Simulation summary

ordered Sc0.8In0.2N (space group Immm, no. 71), N_i (q = 0) center, 30-atom supercell, elemental reference states by DFT (PBE) → defect formation enthalpy ΔH_f 3.52 eV
β-AlGaO3 (space group C2/m) by DFT (PBEsol) → calculated largest energy gap near the Fermi level 2.925 eV, calculated electronic gap between occupied and empty levels 2.925 eV [experiment: AlGaO3 (alloy, R-3c): band gap 6.45 eV (film, XPS energy-loss onset)]
InN3Sc2 (space group P-3m1, no. 164), In_Sc (q = 0) center, 24-atom supercell by DFT (PBE) → mean outward relaxation of the nearest neighbours around the defect 0.052 Å, displacement d_max of the most displaced host atom 0.069 Å
BiS3Sb3Te3 (space group Cm, no. 8) by HSE06@PBE → calculated min. direct gap 0.525 eV
GeOS3Si (space group P1, no. 1) by PBE+D3(BJ) (remark: doubtful: it includes the strain energy of another functional's geometry) → energy of mixing ΔE_mix (reference states: GeSiO4 and GeSiS4, both in space group I-4) 47.90 meV/atom
Al8Cu3Rh (space group C2, no. 5), Vac_Cu (q = 0) center (next to 8 Al and 2 Cu), 36-atom supercell by DFT (PBE) → mean outward relaxation of the nearest neighbours around the defect -0.052 Å, displacement d_max of the most displaced host atom 0.114 Å
CdO6Zn5 (space group P3m1, no. 156), Fe_Zn center (site 2 of 5), 1/20 substitution by r2SCAN meta-GGA → substitution energy E_sub 0.71 eV
BaLa2O6Zr (space group P21/c, no. 14) by MACE-MPA-0 (machine-learned potential) → bulk elastic modulus 87 GPa
Cd3Se2Te (space group P3m1, no. 156), As_Te center, 1/4 substitution by revPBE+D3(BJ) (remark: doubtful: the moment doesn't fit the electron count, so bands are partly filled on this k-mesh) → calculated electronic gap between occupied and empty levels 0.000 eV
ordered Hf0.6Zr0.4S2 (space group C2/m, no. 12), freestanding sheet, number of layers: 2 by DFT-LDA → ionization potential 6.54 eV
Cd3InGaGeO8 (space group Cm) by DFT-LDA → cell volume per atom 12.5 Å^3/atom
CdCl6Ti, Nb_Ti center in a sheet, 1/4 substitution by DFT (PBEsol) → ionization potential 5.68 eV
α-quartz GeO2 (space group P3221), (0001) surface, 9.4 Å film by DFT-LDA → electron affinity (EA) 5.44 eV
Cl3LiN3Na2Sc3 (space group Cm, no. 8) by DFT (PBEsol) → ε_∞ (isotropic average) 4.904, directionally averaged long-wavelength refractive index 2.215
hexagonal close-packed Pb (0001), 11.7 Å thin film by DFT (PBE) → WF 3.75 eV [experiment: Pb (Fm-3m): work function 4.05 eV (photoelectric)]
Mo (space group Im-3m), (110) surface, 13.4 Å film by optB86b-vdW → WF 4.73 eV [experiment: work function 4.95 eV ((110) face)]
InGaSSe (space group P3m1), sheet, 1 layer by PBE+D3(BJ) → ⟨d_NN⟩ 2.514 Å, height difference Δz between the highest and lowest atoms 5.052 Å, a 3.798 Å
AlO3Sc (11-20) (space group R3c, no. 161), 7.7 Å thin film by DFT (PBEsol) → ionization potential 6.58 eV
GeBi2Se2Te2 (space group Pmm2) by DFT (PBE) → formation enthalpy -0.14 eV per atom
Ta2MoSi6 (space group C222), (001) surface, 19.6 Å film by r²SCAN+rVV10 (remark: doubtful: it includes the strain energy of another functional's geometry) → surface energy per unit area 2.63 J m⁻²
Rh2O3 (space group R-3c) by revTPSS → calculated min. direct gap 1.004 eV [experiment: Rh2O3 (III, Pbca): band gap 1.2 eV]
PbPt4Sn3Ti4 (space group P-43m, no. 215) by MACE-MPA-0 (machine-learned potential) → arithmetic mean of the Voigt and Reuss shear moduli 44.78 GPa, isotropic Young's modulus in the Voigt–Reuss–Hill (VRH) scheme 120.2 GPa, maximum phonon frequency at Γ (simulation cell) 233.0 cm-1, energy of mixing ΔE_mix (reference states: TiPtSn and TiPtPb, both in space group F-43m) -5.007 meV/atom, Poisson's ratio from the Hill-averaged bulk and shear moduli 0.342, speed of sound (longitudinal, polycrystalline) 4.233 km s⁻¹
AlPS4 (space group I-4, no. 82), Al_P (q = 0) center, 30-atom supercell, elemental reference states by r2SCAN meta-GGA → defect formation enthalpy ΔH_f 0.48 eV
N2VW (space group Imm2, no. 44) by r2SCAN meta-GGA → DOS near E_F (about ±0.2 eV) 0.521 states/eV per atom, mean Fermi velocity ⟨v_F⟩ 3.893 10⁵ m/s